Lattice constant c: theory against experiment

### Rb3MnF7 (P4/mbm)
| source | value | notes |
|---|---|---|
| PBE+U | 5.988 Å | calculated |
| experiment | 5.89 Å | diffraction |

### AgTaO3 (R3c)
| source | value | notes |
|---|---|---|
| r2SCAN | 13.77 Å | calculated |
| PBEsol | 13.81 Å | calculated |
| PBE | 13.93 Å | calculated |
| experiment | 13.716 Å | diffraction |
| experiment | 13.716 Å | trigonal |

### ScMnSi (P-62m)
| source | value | notes |
|---|---|---|
| PBEsol | 3.761 Å | calculated |
| experiment | 3.861 Å | Fe2P type, X-ray diffraction |

### Ba2CaMoO6 (I4/m)
| source | value | notes |
|---|---|---|
| r2SCAN | 8.429 Å | calculated |
| PBE | 8.501 Å | calculated |
| LDA | 8.335 Å | calculated |
| experiment | 8.388 Å | tetragonal tilted double perovskite (a0a0c-), 100 K, synchrotron X-ray powder diffraction |
| experiment | 8.393 Å | tetragonal tilted double perovskite (a0a0c-), 10 K, TOF neutron powder diffraction |

### Sr2InTaO6 (I4/m)
| source | value | notes |
|---|---|---|
| PBEsol | 8.229 Å | calculated |
| r2SCAN | 8.264 Å | calculated |
| experiment | 8.193 Å | diffraction |

### NdCrO4 (I41/amd)
| source | value | notes |
|---|---|---|
| PBEsol | 6.304 Å | calculated |
| experiment | 6.394 Å | diffraction |
| experiment | 6.358 Å | diffraction |
| experiment | 6.402 Å | diffraction |

### Hf5GaSb3 (P63/mcm)
| source | value | notes |
|---|---|---|
| r2SCAN | 5.76 Å | calculated |
| experiment | 5.719 Å | hexagonal |

### LaPtBN (P4/nmm)
| source | value | notes |
|---|---|---|
| r2SCAN | 7.864 Å | calculated |
| experiment | 7.865 Å | - |

### YbIrIn5 (P4/mmm)
| source | value | notes |
|---|---|---|
| r2SCAN | 7.414 Å | calculated |
| experiment | 7.402 Å | diffraction |

### Na4SnS4 (P-421c)
| source | value | notes |
|---|---|---|
| PBEsol | 6.932 Å | calculated |
| PBE | 6.996 Å | calculated |
| experiment | 6.95 Å | tetragonal, X-ray diffraction |
| experiment | 6.952 Å | single crystal, 296 K, single-crystal X-ray diffraction |
| experiment | 6.958 Å | powder X-ray diffraction |

### Ba3BPO7 (P63mc)
| source | value | notes |
|---|---|---|
| r2SCAN | 14.7 Å | calculated |
| experiment | 14.755 Å | - |

### 1T-Sc2CCl2
| source | value | notes |
|---|---|---|
| rVV10 | 8.859 Å | calculated |
| r2SCAN+rVV10 | 8.863 Å | calculated |
| r2SCAN+D3(BJ) | 8.85 Å | calculated |
| experiment | 8.858 Å | - |